Task: estimate the r2SCAN result for CrB-type NbB in Cmcm (-2% uniaxial strain along [100]).
Answer: cell volume per atom 11.3 Å³ per atom
In the lab, unstrained NbB (Cmcm) shows a volume of 11.39 Å³/atom (diffraction).

Task: estimate the PBEsol result for Ac$_2$S$_2$Te in #164.
Answer: cell volume per atom 32.1 Å³ per atom